1. 1T-ZrSe2, at 0.5 GPa: r2SCAN+D3(BJ) unit-cell parameter a 3.775 Å, c-axis length 6.107 Å, crystal density 5.491 g cm⁻³, average nearest-neighbor distance ⟨d_NN⟩ 2.685 Å, avg. NN distance at the Zr site (6 neighbors) 2.685 Å; vs experiment: ZrSe2 (CdI2 type, P-3m1) at ambient pressure: a = 3.771, c = 6.148 Å; ZrSe2 (P-3m1) at ambient pressure: density = 5.47 g/cm³
2. La2IrIn8 (#123): DFT (r2SCAN) unit-cell parameter a 4.732 Å, c-axis length 12.43 Å, crystal density 8.287 g cm⁻³, average nearest-neighbor distance ⟨d_NN⟩ 3.080 Å; vs experiment: a = 4.706, c = 12.312 Å (293 K, diffraction)
3. Pd2Si (#189), -0.75% uniaxial strain along [11-20]: DFT (r2SCAN) unit-cell parameter a 6.471 Å, c-axis length 3.516 Å, crystal density 9.460 g cm⁻³, average nearest-neighbor distance ⟨d_NN⟩ 2.454 Å, minimum distance from Pd to its nearest neighbors 2.400 Å, longest Pd bond length in the first coordination shell 2.852 Å; vs experiment: unstrained Pd2Si (C22, P-62m): a = 6.48, c = 3.42 Å; unstrained Pd2Si (hexagonal, large cell, P-62m): density = 9.46 g/cm³
4. Ti3Ni2AgAl15 (#8): DFT (r2SCAN) unit-cell parameter a 4.980 Å, unit-cell edge length b 8.628 Å, c-axis length 15.28 Å, crystal density 3.936 g cm⁻³, average nearest-neighbor distance ⟨d_NN⟩ 2.667 Å, lattice parameter β (conventional cell) 96.30 °
5. Te2SeSO8 (#8), +0.5% uniaxial strain along [010]: DFT (r2SCAN) unit-cell parameter a 13.02 Å, unit-cell edge length b 6.694 Å, c-axis length 4.429 Å, crystal density 4.476 g cm⁻³, average nearest-neighbor distance ⟨d_NN⟩ 1.718 Å, minimum distance from O to its nearest neighbors 1.517 Å
6. Mg4ZnCdO6 (#5), +1% uniaxial strain along [010]: hybrid DFT (HSE06) unit-cell parameter a 5.296 Å, unit-cell edge length b 9.243 Å, c-axis length 5.277 Å, crystal density 5.067 g cm⁻³, average nearest-neighbor distance ⟨d_NN⟩ 2.082 Å, minimum distance from Cd to its nearest neighbors 2.261 Å
7. RaAs2O6 (#162): hybrid DFT (HSE06) unit-cell parameter a 4.905 Å, c-axis length 6.030 Å, crystal density 6.236 g cm⁻³, average nearest-neighbor distance ⟨d_NN⟩ 1.939 Å
8. ludlamite (H8Fe3P2O12): hybrid DFT (HSE06) unit-cell parameter a 9.319 Å, unit-cell edge length b 4.708 Å, c-axis length 10.55 Å, crystal density 3.129 g cm⁻³, average nearest-neighbor distance ⟨d_NN⟩ 1.333 Å, lattice parameter β (conventional cell) 100.0 °; vs experiment: a = 9.324 Å (single crystal, 298 K, single-crystal X-ray diffraction, on the paper's own axes), density = 3.19 g/cm³ (ludlamite)
9. TiCo4Al3 (#139), at 9 GPa: DFT (r2SCAN) unit-cell parameter a 3.985 Å, c-axis length 11.32 Å, crystal density 6.735 g cm⁻³, average nearest-neighbor distance ⟨d_NN⟩ 2.431 Å
10. InGa6P7 (#146): hybrid DFT (HSE06) unit-cell parameter a 10.34 Å, c-axis length 9.572 Å, crystal density 4.219 g cm⁻³, average nearest-neighbor distance ⟨d_NN⟩ 2.375 Å
11. MgTe (#216), at 1.5 GPa: hybrid DFT (HSE06) unit-cell parameter a 6.379 Å, crystal density 3.888 g cm⁻³, average nearest-neighbor distance ⟨d_NN⟩ 2.762 Å, minimum distance from Te to its nearest neighbors 2.762 Å, longest Te bond length in the first coordination shell 2.762 Å, volume change -3.646 %; vs experiment: MgTe (hexagonal, P63mc) at ambient pressure: density = 3.86 g/cm³; MgTe (zincblende, F-43m) at ambient pressure: a = 6.42 Å
12. Zr3AlN (#63), +3% uniaxial strain along [001]: DFT (r2SCAN) unit-cell parameter a 3.349 Å, unit-cell edge length b 11.45 Å, c-axis length 9.257 Å, crystal density 5.887 g cm⁻³, average nearest-neighbor distance ⟨d_NN⟩ 2.403 Å, minimum distance from Zr to its nearest neighbors 2.249 Å; vs experiment: Zr3AlN (Cmcm): a = 3.369, b = 11.498, c = 8.982 Å (single crystal, single-crystal X-ray diffraction, on the paper's own axes)
13. V15Fe (#65), at 16 GPa: DFT (r2SCAN) unit-cell parameter a 5.790 Å, unit-cell edge length b 8.186 Å, c-axis length 8.197 Å, crystal density 7.009 g cm⁻³, average nearest-neighbor distance ⟨d_NN⟩ 2.486 Å, minimum distance from V to its nearest neighbors 2.453 Å
14. PbCN2 (#194): DFT (r2SCAN) unit-cell parameter a 3.976 Å, c-axis length 10.18 Å, crystal density 5.890 g cm⁻³, average nearest-neighbor distance ⟨d_NN⟩ 1.586 Å; vs experiment: PbCN2 (Pnma): density = 6.8 g/cm³
15. Fe5Ir (#65), at 7.5 GPa: DFT-PBEsol unit-cell parameter a 3.996 Å, unit-cell edge length b 8.557 Å, c-axis length 3.990 Å, crystal density 11.47 g cm⁻³, average nearest-neighbor distance ⟨d_NN⟩ 2.430 Å, minimum distance from Ir to its nearest neighbors 2.476 Å
16. BaVCoP2 (I-4m2): DFT (r2SCAN) unit-cell parameter a 3.861 Å, c-axis length 12.93 Å, crystal density 5.326 g cm⁻³, average nearest-neighbor distance ⟨d_NN⟩ 2.522 Å, minimum distance from Ba to its nearest neighbors 3.362 Å, longest Ba bond length in the first coordination shell 3.861 Å